Calculated properties

Within r2SCAN, PdPtSn2 in P-3m1, No. 164 is found to have an electrical resistivity at 300 K of 9.0 uOhm cm.

Within r2SCAN+rVV10, Bi2ThO3S2 in P4/nmm (remark: or more) is found to have an electron effective mass in the heaviest direction of 50 m_e and a largest principal effective mass of holes of 50 m_e.

LaCrO3 in R-3c was studied in r2SCAN+U+rVV10, where its electron effective mass m* equals 0.99 m_e.

Ra3Pd2PtCd3 in P-62m, No. 189 was studied in isotropic Eliashberg theory in PBEsol, where its isotropic Eliashberg T_c equals 0.0 K.

LaCl (lanthanum monochloride) in P63/mmc, No. 194 was studied in phonons alone in r2SCAN, at 300 K, where its electron mean free path λ at 300 K (r2SCAN) equals 12.3 nm.

L10 TiGa in P4/mmm, No. 123 was studied in PBEsol, where its coherence length ξ of the defect-free superconductor equals 4571 nm, its λ × mean-squared phonon energy equals 193 meV², its London magnetic penetration depth of the defect-free crystal equals 46 nm and its ω_ln equals 20.2 meV.

Na2Li4Br3Cl3 in Cm was studied in PBEsol, where its crystal density equals 2.34 g/cc.

Within r2SCAN+rVV10, La2Ni2I in Cmcm, No. 63 is found to have an E_form of -0.78 eV atom⁻¹.

VO2F (vanadium dioxide fluoride) in Cc, No. 9 was studied in r2SCAN+rVV10, where its calculated band gap E_g equals 1.84 eV.

Within G0W0 from r2SCAN (with r2SCAN's spin-orbit coupling added), Rb2BiH in Cmcm, No. 63 is found to have a calculated minimum direct band gap (G0W0+SOC) of 1.75 eV and a calculated energy difference between the lowest direct and fundamental quasiparticle gaps (G₀W₀ including spin–orbit coupling) of 0.05 eV.

LiAuI2 in I-42m, No. 121 was studied in r2SCAN+rVV10, where its net spin moment equals 0.00 Bohr magnetons per atom.

Rb2CaTiO4 in I-4 was studied in r2SCAN, where its crystal density equals 3.47 g/cc and its crystal binding energy relative to isolated atoms equals 5.17 eV atom⁻¹.

LiMgN (lithium magnesium nitride) in P4/nmm, No. 129 was studied in HSE06, where its calculated band gap E_g equals 2.15 eV. In experiments on LiMgN (alloy, Fm-3m), the band gap is 3.3 eV.

Zr5Si3B in P63/mcm was studied in a learned potential, at 300 K with vibrations, on a structure that the potential relaxed and DFT didn't, where its mean atomic volume at T = 300 K from a machine-learned force field with lattice vibrations equals 17.32 Å3/atom.

Within r2SCAN+rVV10, RuOCl2(0 0 1) in Immm, No. 71 is found to have an IP of 6.38 eV.

Within r2SCAN+rVV10, Y2CI2 in P-3m1, No. 164 (remark: without LO-TO splitting) is found to have a top zone-centre optical mode of 477 cm-1.

Within HSE06, In3NbTe4 in I-43m is found to have a calculated band gap E_g of 1.26 eV.

RbBa4Sb3O in I4/mcm, No. 140 was studied in DD-r2SCANH with spin-orbit coupling, where its difference between the lowest direct and fundamental band gaps (E_dir − E_g) in DD-r2SCANH equals 0.11 eV.

Within r2SCAN, Cs2KSbF6 in R3m, No. 160 is found to have a V/N of 21.2 Å3/atom.

Within r2SCAN, CdHf(CN2)3 in P-6c2, No. 188 is found to have an ε_elec from r2SCAN of 3.94.

Li2TeO3 (lithium tellurite) in C2/c, No. 15 was studied in r2SCAN+rVV10, where its conduction-band density of states effective mass equals 3.82 m_e, its electron effective mass in the lightest direction equals 1.39 m_e, its splitting between the lowest and next conduction bands at the conduction band minimum equals 0.50 eV, its density of states effective mass of holes m_dh equals 5.84 m_e, its hole effective mass in the lightest direction equals 3.26 m_e and its largest principal effective mass of holes equals 8.80 m_e.

LaGa2Al2 in I4/mmm (wavelength: 633, thickness: 10) was studied in r2SCAN, for the best-conducting or the mean polarisation, where its lowest plasmon energy for the electric field along the most conductive direction or averaged over directions equals 13.70 eV.

Within HSE06, Rb2K2Nb2O7 in P-3m1, No. 164 is found to have a calculated band gap E_g of 4.47 eV.

ZnAl in P63/mmc (wavelength: 633, thickness: 10) was studied in PBEsol, where its minimum plasma frequency over polarization directions equals 8.94 eV, its second-largest principal plasma energy ħω_p as a fraction of the largest equals 0.91, its 633 nm reflectivity equals 91 %, its plasmonic quality factor −ε_1/ε_2 at 633 nm equals 2.63, its CIE 1976 lightness (L*) equals 96 and its CIE a* equals 0.00.